First-principles data

DFT (PBE) run on ReTe2 [Pa-3], -1.6% biaxial strain in the (110) plane finished: ρ = 10.57 g/cm^3, average nearest-neighbor distance = 2.679 Å, shortest Te–neighbor distance in the first coordination shell = 2.674 Å, longest Te–X distance (X = first-shell neighbor) = 3.017 Å, out-of-plane strain ε⊥ for the (110) orientation = 1.215 % [experiment: unstrained ReTe2 (orthorhombic, Pbca): density 9.712 g/cm³ (calculated from lattice constants)]
hybrid DFT (HSE06) run on α-quartz GeO2, +0.75% strain applied along the [11-20] axis finished: calculated band-gap energy = 5.07 eV [experiment: unstrained GeO2 (hexagonal, quartz type, P3121): band gap 6.6 eV]
PBE+D3 run on CdN2Si [R3m] finished: cell volume per atom = 12.4 Å^3/atom
DFT (PBEsol) run on C2PtRb2 [P-3m1] (remark: doubtful) finished: relative permittivity εr (electronic contribution, averaged over directions) = 8.498, directionally averaged long-wavelength refractive index = 2.915
DFT (r2SCAN) run on Al2InN4Sc [Pm], in the unit cell of InGaAl2N4 finished: calculated lowest direct band-gap energy E_dir = 2.732 eV
PBE0 run on HgO2Zn [P3m1], in the unit cell of CdZnO2 (remark: doubtful: the run may have ended in a false, metastable or unconverged electronic or spin state) finished: calculated lowest direct band-gap energy E_dir = 0.529 eV
PET-MAD-S 1.6 (machine-learned potential) run on Co2GePt2Si3 [Pm], (001)-plane biaxial strain: +2.4% finished: cell volume per atom = 14.0 Å^3/atom
DFT (LDA) run on Cd2S6SeZn5 [R3m] finished: orientationally averaged effective hole mass (harmonic average) = 0.384 mₑ
DFT (PBEsol) run on AsBInN [R3m], in the unit cell of GaBNAs finished: lowest optical phonon frequency at Γ (imaginary shown as negative) = 88.92 cm⁻¹
PET-OMAD-S (machine-learned potential) run on Na4Au2SbAs [Amm2], +0.75% biaxial strain in the (100) plane finished: strain energy = 0.397 meV/atom, average in-plane stress (tensile positive) = 0.365 GPa
DFT (PBE) run on Al2NiPt [Pmn21], -1.5% strain applied along the [010] axis finished: longest Al–X distance (X = first-shell neighbor) = 2.928 Å, average transverse strain = 0.382 %
rVV10 run on O8Ta3Ti [P2/m] finished: D(E) averaged from about 0.4 eV below to about 0.4 eV above EF = 0.476 states/eV per atom, degree of spin polarisation around EF = 18.89 %, maximum local spin moment = 0.374 Bohr magnetons
DFT (r2SCAN) run on SiSn [I-4m2] finished: D(E) averaged from about 0.2 eV below to about 0.2 eV above EF = 0.376 states/eV per atom, ⟨vF⟩ = 12.88 10⁵ m/s
SevenNet-0 (machine-learned potential) run on cubic Cl6K2Sn finished: cell volume per atom = 30.0 Å^3/atom [experiment: volume 27.45 Å³/atom (diffraction)]
DFT (PBEsol) run on MgO5Zn4 [R3m], at p = 20 GPa finished: orientationally averaged effective hole mass (harmonic average) = 0.626 mₑ
HSE06@PBE run on AlAs4In3 [Cm] finished: calculated lowest direct band-gap energy E_dir = 0.855 eV
DFT (PBE) run on As5Fe8Ni4 [I4/m] finished: lattice parameter a = 9.009 Å, lattice parameter c = 5.228 Å
DFT (PBEsol) run on GaInSSe [R3m] finished: orientationally averaged effective hole mass (harmonic average) = 0.194 mₑ
rVV10 run on CoSb6Te2 [P-62m], at 4 GPa (remark: doubtful) finished: N(EF) = 0.650 states/eV per atom
DFT (PBEsol) run on Pt2Ge [P63/mmc] finished: cell volume per atom = 15.3 Å^3/atom
MACE-MPA-0 (machine-learned potential) run on SSeTlY [R3m] finished: formation energy from the elements = -1.45 eV/atom
DFT (LDA) run on Na3PS4 [P-421c], at p = 6 GPa finished: relative permittivity εr (electronic contribution, averaged over directions) = 5.127
SevenNet-0 (machine-learned potential) run on Al2Ru [I4/mmm], +1% strain applied along the [100] axis finished: lowest optical phonon frequency at Γ (imaginary shown as negative) = 151.5 cm⁻¹
DFT (LDA) run on BiCuMn2Se4 [Cm] finished: conduction-band effective mass = 0.89 mₑ
PET-OMAD-S (machine-learned potential) run on Pb2SnNb3O9 [P-3m1], +1% uniaxial strain along [11-20] finished: cell volume per atom = 13.2 Å^3/atom
DFT (r2SCAN) run on In2AlAs3 [P3m1] finished: lowest optical phonon frequency at Γ (imaginary shown as negative) = 41.98 cm⁻¹
DFT (PBEsol) run on AlGa3P4 [P3m1], +1% strain applied along the [0001] axis finished: lowest optical phonon frequency at Γ (imaginary shown as negative) = 62.99 cm⁻¹, relative permittivity εr (electronic contribution, averaged over directions) = 9.950, directionally averaged long-wavelength refractive index = 3.154
DFT (PBEsol) run on HfN4Ti7 [Imm2], sheared by +0.75% between the [010] and [001] axes finished: calculated band-gap energy = 0.00 eV
DFT (PBE) run on AgCu3O2 [Cmce], -2% biaxial strain in the (001) plane finished: orientationally averaged effective hole mass (harmonic average) = 0.482 mₑ
DFT (r2SCAN) run on AuInSn [Amm2], -2% strain applied along the [001] axis finished: calculated band-gap energy = 0.00 eV
PET-OMAD-S (machine-learned potential) run on GeN4O2Si2Ti [P1], -1% strain applied along the [010] axis finished: cell volume per atom = 13.4 Å^3/atom
PET-OMat-S (machine-learned potential) run on CrTiNbN3 [P-3m1], +2.4% uniaxial strain along [0001] finished: strain energy = 3.192 meV/atom, uniaxial stress (tension positive) = 4.468 GPa